Computed values

crystal	space group	case	functional	remark	result	experiment
stannite CuGaS₄Zn₂	-	-	DFT-r2SCAN	-	cell volume per atom 19.1 A^3/atom	volume = 19.03 Å³/atom (299 K, diffraction)
BeNa₂S₂	Ibam, orthorhombic	-	optB88-vdW	-	hole conductivity effective mass (directional harmonic mean) 2.237 m₀	-
CuAlTe2	I-42d	-1.6% biaxial strain in the (001) plane	DFT-HSE06	-	strain along the (001) plane normal 1.783 %	-
Heusler HfPd2Sn	Fm-3m	-1.6% biaxial strain in the (001) plane	DFT (LDA)	-	cell volume per atom 16.9 A^3/atom	-
NbO₄Sc	C2/m, monoclinic	-	DFT-PBEsol	without LO-TO splitting	highest-frequency Γ mode without LO–TO splitting 850 cm-1	-
AlGa₂N₂Sb	P3m1, trigonal	-	DFT-r2SCAN	-	cell volume per atom 16.5 A^3/atom	-
AlGaIn₂P₂Sb₂	Cm, monoclinic	-0.8% (010) biaxial strain	DFT-r2SCAN	-	strain energy 1.393 meV atom⁻¹; direction-averaged in-plane stress σ_ip (positive for tension) -1.036 GPa	-
Al₂Ga₂La	Fmmm, orthorhombic	-	HSE12s	-	cell volume per atom 20.5 A^3/atom	-
N₄Ti₃W	Cmm2, orthorhombic	-	PET-OMat-S (machine-learned potential)	-	bulk modulus B 293 GPa	-
BiS₃SeTl₂Y	Pm, monoclinic	-	DFT-PBEsol	doubtful	ε_∞ (isotropic average) 11.13; polarization-averaged long-wavelength refractive index 3.337	-
GaIn₂N₅Y₂	R-3m, rhombohedral	-	r2SCAN+rVV10	-	cell volume per atom 12.7 A^3/atom	-
Ag2AsS3	Imm2	-	DFT-HSE06	doubtful: it relaxed to a cell whose proportions differ from the given one's by over 8%	min. optical phonon freq. at Γ (imag. as negative) 40.92 cm-1	-
Al₂BaGa₂O₈Sr	P-3, trigonal	biaxially strained by +1% in the (0001) plane, cell otherwise fixed	DFT-r2SCAN	without LO-TO splitting	highest-frequency Γ mode without LO–TO splitting 903 cm-1	-
AgCu₄Nb	F-43m, cubic	constrained to the NbRuCu₄ lattice	DFT-r2SCAN	without LO-TO splitting	highest-frequency Γ mode without LO–TO splitting 393 cm-1	-
Hf4Ga3Si5	Cm	-	DFT-PBEsol	-	Debye characteristic temperature from elastic data 419.3 K	-
Ba₂FN	R-3m, rhombohedral	+2.4% (0001) biaxial strain	optB88-vdW	-	strain energy 7.228 meV atom⁻¹; direction-averaged in-plane stress σ_ip (positive for tension) 2.179 GPa	-
BaBr₆CsSb	P312, trigonal	-	MS-PBEl	-	calculated VBM–CBM gap 3.36 eV	-
fluorite-type CoSi₂	Fm-3m, cubic	shear strain of +6.75% between the [110] and [001] directions	DFT-PBEsol	-	N(E) within ~0.2 eV of E_F 0.354 states/eV per atom; ⟨v_F⟩ 7.103 10⁵ m/s; strain energy 17.28 meV atom⁻¹; shearing stress (τ) 6.331 GPa	-
CuMo₅	Cmmm, orthorhombic	constrained to the TiMo₅ lattice	DFT-r2SCAN	-	mean nearest-neighbor separation 2.692 angstrom; mean bond length between the Cu site and its 8 nearest neighbours 2.753 angstrom	-
Sb4Se4Br3Cl	P3m1	-	DFT-r2SCAN	doubtful: it includes the strain energy of another functional's geometry	heat of formation -0.53 eV/atom	-
CdAg2SnS4	I-4	-	DFT-PBEsol	-	heat of formation -0.36 eV/atom	CdAg2SnS4 (phase not stated): formation enthalpy = -383.3 kJ/mol, or -0.4966 eV/atom (298 K)
B2 RhAl	Pm-3m	-	WC	-	N(E) within ~0.4 eV of E_F 0.337 states/eV per atom	-
PtZn₂	P-3m1, trigonal	-	AM05	-	cell volume per atom 14.1 A^3/atom	-
VNi3	Fmmm	-	HISS	-	N(E) within ~0.4 eV of E_F 0.364 states/eV per atom; ω_max(Γ) of the simulation cell 313.6 cm-1	-